DFT results

Formula, Space group, System, Theory, Theoretical minimum direct band gap [eV], measured
Ga7AlN8, P3m1, -1% biaxial strain in the (0001) plane, DFT-PBEsol, 2.093, -
2H β-GaSe, -, +1.6% biaxial strain in the (0001) plane, HSEsol, 1.242, "unstrained GaSe (P63/mmc): smallest direct gap 1.97 eV (powder, diffuse reflectance)"